Simulation summary

[DFT (r2SCAN)] Rb₂InAlH₄ (No. 51): density ρ = 2.92 g/cc, E_compound − E_competing phases = 57 meV atom⁻¹, cohesive energy (E_coh) = 2.35 eV/atom
[DFT (r2SCAN)] YIrGa (No. 189): total magnetic moment per atom = 0.00 μ_B/atom
[DFT (r2SCAN)] Cs2KFeF6 (Fm-3m): volume = 18.5 A^3/atom
[DFT (PBE)] W₄MoRe₃ (No. 115): computed band gap = 0.00 eV
[DFT (PBE)] CsGeF5 (P-62c): total magnetic moment per atom = 0.00 μ_B/atom
[r²SCAN+rVV10] AgAuIn₂Te₄ (No. 111): density ρ = 6.47 g/cc, E_compound − E_competing phases = 19 meV atom⁻¹, cohesive energy (E_coh) = 3.08 eV/atom
[DFT (PBE)] Cs₅AuTe₂ (No. 129): total magnetic moment per atom = 0.00 μ_B/atom
[hybrid DFT (HSE06)] cubic SrHfO3 (Pm-3m): computed lowest direct bandgap = 5.65 eV, density ρ = 7.46 g/cc, E_compound − E_competing phases = 40 meV atom⁻¹ [expt.: SrHfO3 (Pnma): band gap 6.1 eV (film, spectroscopic ellipsometry); SrHfO3 (perovskite): density 7.74 g/cm³ (from unit-cell volume)]
[DFT (r2SCAN)] Mn₄FeAu (No. 123): computed band gap = 0.00 eV
[r²SCAN+rVV10] CaPb₄Te₅ (No. 139): computed band gap = 1.27 eV
[DFT (r2SCAN)] MgOsSi (No. 62): total magnetic moment per atom = 0.00 μ_B/atom
[r²SCAN+D4] AsOF₃ (arsenic oxide trifluoride) (No. 44): volume = 14.6 A^3/atom
[G0W0 from r²SCAN] Y(BH₄)Br₂ (No. 44): computed minimum direct gap minus fundamental gap from G0W0, excluding exciton binding = 0.21 eV
[DFT (r2SCAN)] NbCoGa8 (Pm-3m): total magnetic moment per atom = 0.00 μ_B/atom
[DFT (r2SCAN)] Y₂TaReN₆ (No. 31): density ρ = 6.95 g/cc, cohesive energy (E_coh) = 6.38 eV/atom
[DFT (r2SCAN)] MnCoB (No. 62): largest local moment = 3.11 μB, J_s = 1.84 T, spin polarization ratio at the Fermi energy (absolute value) = 38 %, energy by which FM order is favored over the best competing order = 19 meV per magnetic atom